Simulation summary

Task: estimate the LAK result for GaB2N2Sb (P3m1) (remark: doubtful: it includes the strain energy of another functional's geometry).
Answer: formation enthalpy 0.17 eV atom⁻¹

Q: What does PBEsol+D3(BJ) give for LiNa7O4 (P-43m)?
A: The highest zone-center phonon frequency of the computed cell is 400.3 cm⁻¹.

Q: What does DFT (r2SCAN) give for α-aluminum?
A: The unit-cell edge length a is 3.994 Å, the ρ_calc is 2.813 g/cc, the average nearest-neighbor distance is 2.824 Å and the minimum nearest-neighbour distance for Al is 2.824 Å.
Experiment gives it a = 4.049 Å (fcc, powder XRD) and a density of 2.7 g/cm³ (fcc).

Q: What does optB88-vdW give for Pt9Mn2Hf (P-3m1) (remark: doubtful: it includes the strain energy of another functional's geometry)?
A: The formation enthalpy is -0.57 eV atom⁻¹.